First-principles data

| crystal | space group | lab value | theory | single-crystal elastic constant C33 [GPa] | single-crystal elastic constant C44 [GPa] | single-crystal elastic constant C66 [GPa] |
|---|---|---|---|---|---|---|
| NaCl-type BaSe | - | - | r²SCAN+D4 | 91.4 | 16.4 | 16.4 |
| L10 IrNb | - | - | revTPSS | 478 | 152 | 53.6 |
| KAl$_3$S$_2$O$_{14}$H$_6$ | R$\bar{3}$m, rhombohedral | - | HSEsol | 71.6 | 44.2 | 73.2 |
| B1 LiCl | - | C44 24.6 GPa (single crystal, 300 K) | GGA-PBEsol | 63.6 | 25.5 | 25.5 |
| kagome Bi$_5$Ti$_3$Cs | - | - | rev-vdW-DF2 | 24.0 | 12.2 | 24.7 |
| scheelite GdLiF$_4$ | - | - | HSE | 155 | 38.5 | 27.3 |
| geikielite (MgTiO3) | R-3 | - | r²SCAN | 283 | 85.7 | 99.8 |
| beta-AlCo | - | - | HSE06+D3 | 302 | 170 | 170 |
| β-GaS | P6$_3$/mmc, hexagonal | C33 36 GPa, C44 8 GPa (295 K, ultrasound), C66 44.3 GPa (Brillouin scattering by Polian et al.) | vdW-DF2 | 32.5 | 4.3 | 33.5 |
| fcc Pb | - | C44 14 GPa (single crystal, 298 K) | vdW-DF3-opt2 | 51.9 | 19.1 | 19.1 |
| bct In | - | C33 45.15 GPa (bct, single crystal, 300 K), C44 6.55 GPa (single crystal, 293 K), C66 12.2 GPa (tetragonal, single crystal, 300 K, adiabatic) | MS2 | 53.2 | 7.0 | 6.8 |
| RhSb$_3$ | Im$\bar{3}$, cubic | - | MS2 | 195 | 50.3 | 50.3 |
| antifluorite Na$_2$S | - | C44 21.3 GPa (antifluorite) | r²SCANh | 58.1 | 19.3 | 19.3 |
| 2H-MoSe$_2$ | - | C33 54.9 GPa (femtosecond pump-probe), C44 17.75 GPa (Raman spectroscopy), C66 71 GPa (single crystal, micro-Brillouin light scattering) | optB88-vdW | 46.0 | 13.2 | 62.6 |
| Re$_2$P | Pnma, orthorhombic | - | PBE0 | 545 | 250 | 210 |
| GaAs | - | C44 59.4 GPa (at room temperature, on a single crystal) | vdW-DF2 | 76.8 | 40.9 | 40.9 |
| trigonal Bi$_2$Mg$_3$ | - | - | r²SCANh | 79.4 | 13.9 | 18.2 |
| CdTe | - | C44 20.4 GPa (cubic) | r²SCAN | 51.5 | 19.8 | 19.8 |
| MnB$_4$ | P2$_1$/c, monoclinic | - | r²SCAN+rVV10 | 541 | 257 | 246 |
| ReB$_4$ | P6$_3$/mmc, hexagonal | - | vdW-DF3-opt2 | 1009 | 171 | 222 |
| delta′-Al$_3$Li | - | - | optB86b-vdW | 134 | 38.5 | 38.5 |
| chalcopyrite InCuSe$_2$ | - | - | optB88-vdW | 71.4 | 28.7 | 28.8 |
| hexagonal close-packed Lu | - | C33 80.9 GPa (single crystal), C44 26.79 GPa (hcp, single crystal, 300 K, adiabatic), C66 27.1 GPa (hcp, single crystal, 300.1 K) | vdW-DF-cx | 103 | 34.0 | 34.9 |
| Cu$_4$YBa$_2$O$_8$ | Cmmm, orthorhombic | - | GGA-PBEsol | 191 | 16.7 | 55.9 |